Cu3In2AlO6 (P-3m1)
functional: DFT (PBEsol)
cell volume per atom: 12.4 Å3/atom

Ga2Al2P3As (Pm), under uniaxial strain of +1.2% in the [100] direction
functional: DFT (PBEsol)
hole effective mass (harmonic mean over directions): 0.223 m_0
strain energy Es: 1.111 meV atom⁻¹
uniaxial tensile stress (negative in compression): 1.488 GPa

B4N3P (Cm), +1.5% (001) biaxial strain, out-of-plane dimension fixed
functional: DFT (r2SCAN)
electron band mass: 0.44 m_0

FeSb (P63/mmc)
functional: DFT (PBE)
cell volume per atom: 17.5 Å3/atom

FePtNi (P3m1), -1.5% (0001) biaxial strain, out-of-plane dimension fixed
functional: DFT (PBEsol)
net spin moment: 1.24 μB/atom

Mg2Pb (Fm-3m)
functional: PBE+D3(BJ)
lowest zone-center optical phonon frequency (negative if imaginary): 178.8 cm⁻¹

ordered Ge1.5Si1.5N4 (P31c), +3% (0001) biaxial strain
functional: PBE0@PBE
computed VBM–CBM gap: 5.07 eV

CaSrTi2O6 (P4/mmm)
functional: LAK
remark: doubtful: it includes the strain energy of another functional's geometry
E_form: -3.48 eV per atom

Ca2SnPbO6 (Fm-3m)
functional: WC
remark: doubtful: the gap is so narrow that the bands may be inverted
hole effective mass (harmonic mean over directions): 1.051 m_0

perovskite LaScO3, +2% (001) biaxial strain, out-of-plane dimension fixed
functional: DFT (PBE)
hole effective mass (harmonic mean over directions): 1.532 m_0

HfWCN (P3m1), under uniaxial strain of +1.5% in the [0001] direction
functional: DFT (PBEsol)
D(E) averaged from about 0.2 eV below to about 0.2 eV above EF: 0.388 states/eV per atom
Fermi velocity averaged over the Fermi surface: 3.533 10⁵ m/s
strain energy Es: 5.478 meV atom⁻¹
uniaxial tensile stress (negative in compression): 10.83 GPa

GaSc4N5 (I4/m), on the lattice of InSc4N5
functional: DFT (PBEsol)
mean nearest-neighbor separation: 2.241 angstrom
average Ga-site bond length (6 nearest neighbors): 2.251 angstrom

cubic perovskite KNiF3 (Pm-3m), +1.5% (001) biaxial strain
functional: DFT (PBE)
remark: not the ground state
net spin moment: 0.40 μB/atom

GeWO5 (I4mm)
functional: DFT (r2SCAN)
computed lowest direct bandgap: 2.687 eV

Eu2MgO3 (Immm), -0.8% biaxial strain in the (010) plane
functional: DFT (PBEsol)
net spin moment: 2.33 μB/atom

HfZr2TiSe8 (P-42m)
functional: MACE-MPA-0 (machine-learned potential)
lowest zone-center optical phonon frequency (negative if imaginary): 50.19 cm⁻¹

Li4AgI5 (R-3m)
functional: PBE+D3(BJ)
remark: doubtful: it includes the strain energy of another functional's geometry
E_form: -1.25 eV per atom

GaSb, under uniaxial strain of +1% in the [110] direction
functional: DFT (LDA)
cell volume per atom: 27.7 Å3/atom

BaLaRu2O6 (Fm-3m)
functional: DFT (PBEsol)
net spin moment: 0.28 μB/atom

RhCo3 (Pm-3m)
functional: rSCAN
D(E) averaged from about 0.2 eV below to about 0.2 eV above EF: 0.796 states/eV per atom
Fermi velocity averaged over the Fermi surface: 4.030 10⁵ m/s
DOS spin polarization near EF: -63.73 %
maximum site-projected spin moment: 2.055 Bohr magnetons

Al2SeS, sheet, +1.5% biaxial strain in its plane
functional: DFT (PBEsol)
electron band mass: 0.47 m_0

LaScAl2O6 (Fm-3m)
functional: DFT (PBEsol)
lowest zone-center optical phonon frequency (negative if imaginary): -314.1 cm⁻¹

HfTi2TaN4 (P3m1), applied [0001]–[1-100] shear of +3.6%
functional: DFT (PBE)
D(E) averaged from about 0.4 eV below to about 0.4 eV above EF: 0.378 states/eV per atom
strain energy Es: 4.317 meV atom⁻¹
tangential stress: 3.656 GPa

Ag2TeO3 (C2/m), under uniaxial strain of -1% in the [100] direction
functional: DFT (PBE)
electron band mass: 0.86 m_0

ordered In0.5Ga0.5Se (P4/mmm), +1.5% (001) biaxial strain
functional: SCAN
remark: doubtful
strain energy Es: 3.940 meV atom⁻¹

Lu2ScIn9 (P-3m1), -0.8% (11-20) biaxial strain
functional: PET-OMAD-S (machine-learned potential)
strain energy Es: 0.841 meV atom⁻¹
average of the two in-plane principal stresses (tension taken as positive): -0.758 GPa

KLiTa2O6 (R3), +1.5% biaxial strain in the (0001) plane, other dimensions held
functional: DFT (PBE)
computed lowest direct bandgap: 2.686 eV

Li2MnV3O8 (R3m), at 8 GPa
functional: mBJ
remark: doubtful
electron band mass: 1.30 m_0

ordered In0.25Ga0.75Te (P3m1), uniaxial ε_[1-100] = +1.5%, ε⊥ = 0
functional: rVV10
mean nearest-neighbor separation: 2.679 angstrom
minimum first-shell distance around In: 2.664 angstrom
longest In–X distance (X = first-shell neighbor): 2.874 angstrom

alpha-cristobalite SiO2, under uniaxial strain of +2% in the [110] direction
functional: Vashishta (force field)
strain energy Es: 0.860 meV atom⁻¹
uniaxial tensile stress (negative in compression): 1.011 GPa

Cu2AlGaO4 (P-3m1)
functional: DFT (r2SCAN)
computed lowest direct bandgap: 2.530 eV

ZrW2 (Fd-3m), +2.25% (001) biaxial strain
functional: revPBE
cell volume per atom: 19.3 Å3/atom
lab value: unstrained ZrW2 (Fd-3m): volume 18.40 Å³/atom (diffraction)